DFT results

crystal	space group	functional	result	expt.
FeB-type MnB	Pnma	r²SCAN	m(Mn) 2.15 μB; m(B) -0.11 μB	-
Sr2MgPtO6	R-3	r²SCAN	m(Pt) 0.59 μB; m(O) 0.18 μB	-
perovskite YTiO₃	-	r2SCAN+U	m(Ti) 0.68 μB	ordered moment 0.753 μB (for Ti, the component along the 7.6 Å axis, at 2 K, by neutron diffraction, on a powder)
trigonal Co1 La1 O6 Ru1	P312	r2SCAN+U	m(Co) -0.09 μB; m(Ru) 1.14 μB; m(O) 0.07 μB	-